Calculated properties

Q: What does r2SCAN+rVV10 give for tetragonal FrAuI2Cl (space group I4/mmm)?
A: The volume per atom is 38 Å³/atom.

Q: What does DFT-r2SCAN give for Mn2PtGa (space group P4/mmm)?
A: The volume per atom is 15 Å³/atom.

Task: estimate the r2SCAN+rVV10 result for rhombohedral K8PaO6 (space group R-3).
Answer: volume per atom 26 Å³/atom

Q: What does r2SCAN+rVV10 give for BaSrPtSi (space group R3m)?
A: The volume per atom is 34 Å³/atom.

Task: estimate the DFT-r2SCAN result for monoclinic La4IrPtAg2 (space group P2/m).
Answer: volume per atom 29 Å³/atom

Task: estimate the r2SCAN+rVV10 result for orthorhombic NaTl2CaBr5 (space group Cmc21).
Answer: volume per atom 32 Å³/atom

Q: What does DFT-r2SCAN give for HfTi2Nb2 (space group P21/m)?
A: The volume per atom is 19 Å³/atom.

Q: What does r2SCAN+rVV10 give for orthorhombic Sr3AsN (space group Pnma)?
A: The volume per atom is 26 Å³/atom.

Task: estimate the DFT-r2SCAN result for monoclinic ZrPt2Zn2 (space group P21/m).
Answer: volume per atom 16 Å³/atom

Q: What does r2SCAN+rVV10 give for rhombohedral LiAg2RhBr6 (space group R3)?
A: The volume per atom is 25 Å³/atom.

Task: estimate the DFT-r2SCAN result for K3Au2 (space group Immm).
Answer: volume per atom 35 Å³/atom

Task: estimate the DFT-r2SCAN result for orthorhombic Ag2PdO2 (space group Immm).
Answer: volume per atom 14 Å³/atom
Experiment gives it a volume of 13.56 Å³/atom (diffraction).

Q: What does DFT-r2SCAN give for triclinic VNi4Rh2 (space group P1)?
A: The volume per atom is 12 Å³/atom.

Task: estimate the DFT-r2SCAN result for tetragonal Ca2Pd3AuSn4 (space group P-4m2).
Answer: volume per atom 23 Å³/atom

Q: What does r2SCAN+rVV10 give for Ga4Bi3As (space group R3m)?
A: The volume per atom is 29 Å³/atom.

Q: What does DFT-r2SCAN give for orthorhombic Mg3Zn2Ga2 (space group Immm)?
A: The volume per atom is 18 Å³/atom.